Calculated properties

PBE+D3(BJ) run on Sb₄As₃Br₃ in P-1, chlorine-for-bromine substitution (next to 6 Sb), sublattice concentration 1/9 finished: lattice parameter along the a axis = 4.032 Å, unit cell dimension b = 7.267 Å, length of lattice vector c = 9.674 Å, ⟨d⟩ from the doped site to its 6 NNs = 3.159 Å, relative change in volume per atom = -0.495 %
PBE run on TiZrHf₂O₈ in I-42m finished: calculated largest eigenvalue gap in the neighborhood of the Fermi level = 3.322 eV, calculated gap between the highest occupied and lowest unoccupied levels = 3.322 eV
PBEsol run on SZO in Pnma (remark: doubtful: it includes the strain energy of another functional's geometry) finished: formation energy from the elements = -3.40 eV per atom [measured: formation enthalpy = -1767.3 kJ/mol (298 K)]
LDA run on Cd₃ZnSe₄O₁₂ in P-1 finished: hole effective mass mh* harmonically averaged over directions = 1.924 m0, alloy formation enthalpy from the Pnma parent compounds CdSeO₃ and ZnSeO₃ = 6.820 meV atom⁻¹
PBE run on Cd₁₂Se₉TeS₂ in Cm finished: average electron effective mass = 0.06 m0
PBE run on Zn3GeO4 in R3m, (11-20) surface, 5.1 Å film finished: ⟨dNN⟩ = 1.899 Å, slab thickness between the outermost nuclei = 4.048 Å, minimum nearest-neighbour distance = 1.816 Å
PBEsol run on YLiS₂ in R-3m finished: calculated min. direct gap = 2.803 eV
PBE run on Ag2Ga2S3Te in P1 finished: volume = 24.2 A^3/atom
LDA run on ZnMgO₂(11-20) surface in P3m1, 6.5 Å thick finished: electron affinity χ = 3.94 eV
PBEsol run on Sn3SiGe4 in P3m1, neutral Ge vacancy (site 2 of 4), 32-atom cell, from the pure elements (remark: doubtful) finished: E_f = 1.68 eV
revPBE+D3(BJ) run on β-Ge3N4 in P63/m, (0001) surface, 7.7 Å film (remark: doubtful: it includes the strain energy of another functional's geometry) finished: γ_surf = 2.33 J m-2
LDA run on SnTi₃Se₈ in P-3m1, two-dimensional (2D) nanosheet, layer number N = 1 finished: formation energy from the elements = -0.85 eV per atom
PBE run on ZnMgF₄ in Cmmm, neutral zinc vacancy, in-plane biaxial strain of -2%, (001)-oriented ({001} in the tetragonal setting), supercell size 24 atoms finished: mean outward relaxation of the nearest neighbours around the defect = 0.122 Å, displacement d_max of the most displaced host atom = 0.182 Å
PBEsol run on RuNi2Si6 in P-3m1, (10-10) surface, 10.0 Å film finished: ⟨dNN⟩ = 2.315 Å, slab thickness between the outermost nuclei = 8.679 Å, minimum nearest-neighbour distance = 2.223 Å
PBEsol run on GeSiO4 in Pmmm, Fe substituting for Ge (site 1 of 2), 25% Fe finished: net spin magnetic moment per cell = 2 μB, largest local magnetic moment (spin contribution) = 1.563 μB
PBE run on Ni₂GeNb in Pmmn finished: average DOS within approximately ±0.2 eV of the Fermi level = 0.931 states/eV per atom
PBEsol run on Zn2Cd3S4Te in I-4m2 finished: average electron effective mass = 0.10 m0
HSE06@PBE run on cadmium telluride(110) surface, 7.0 Å thick finished: calculated min. direct gap = 2.108 eV [measured: bulk CdTe (F-43m): band gap = 1.5 eV (bulk)]
PBE run on orthorhombic tridymite (silicon dioxide) in C222₁, (110) surface, 8.7 Å thick finished: valence band maximum below the vacuum level = 8.25 eV [measured: SiO2 (amorphous): ionisation energy = 9.4 eV]
EAM (force field) run on NiFe₄ in I4/mmm finished: volume = 11.4 A^3/atom
PBE run on NiCo₂Fe₃ in P2/m finished: average DOS within approximately ±0.4 eV of the Fermi level = 0.942 states/eV per atom, spin polarization around the Fermi energy = -66.47 %, largest local magnetic moment (spin contribution) = 2.809 μB
PBE+D3(BJ) run on Hf₅S₆Se₄ in P3m1, bismuth-for-hafnium substitution (site 4 of 5), sublattice concentration 1/15 finished: lattice parameter along the a axis = 3.669 Å, length of lattice vector c = 29.48 Å, ⟨d⟩ from the doped site to its 6 NNs = 2.728 Å, relative change in volume per atom = 0.998 %
r2SCAN+D3(BJ)-ATM run on trigonal Se in P3221, neutral N interstitial, 27-atom cell, from the pure elements (remark: doubtful: it relaxed to a cell whose proportions differ from the given one's by over 8%) finished: E_f = 2.82 eV
PBEsol run on GaAl₂PAs₂ in P1 finished: volume = 22.0 A^3/atom
PBE run on magnesium acetylide(001) surface in I4/mmm, 5.6 Å thick finished: electron affinity χ = 3.62 eV
PBE0@PBE run on sodium niobium oxide(11-20) surface in R3c, 8.2 Å thick finished: calculated min. direct gap = 5.564 eV [measured: bulk NaNbO3 (Pbcm): smallest direct gap = 4.45 eV (295 K, spectroscopic ellipsometry)]
LDA run on Bi₂Sb₂Se₅S, two-dimensional (2D) nanosheet finished: electron affinity χ = 5.40 eV
PBE run on Sc2AlIn3N6 in Cm (remark: doubtful) finished: hole effective mass mh* harmonically averaged over directions = 0.997 m0
r²SCAN run on LiSbTe₂(100) surface in P-42₁m, 7.3 Å thick (remark: doubtful: it includes the strain energy of another functional's geometry) finished: γ_surf = 0.21 J m-2
PBEsol run on RuZrSi₂ in Pmc2₁ finished: lattice parameter along the a axis = 3.031 Å, unit cell dimension b = 7.058 Å, length of lattice vector c = 5.816 Å, D_calc = 6.631 g/cc, ⟨dNN⟩ = 2.489 Å, minimum nearest-neighbour distance = 2.390 Å
LDA run on Pt₂SnSe₆ in P-3m1, neutral tin on the platinum site, 36-atom supercell, referenced to the pure elements (remark: doubtful: it includes the strain energy of another functional's geometry) finished: E_f = -0.10 eV
PBEsol run on epsilon-iron (remark: doubtful) finished: volume = 9.8 A^3/atom [measured: Fe (Im-3m): volume = 11.64 Å³/atom (10 K, diffraction)]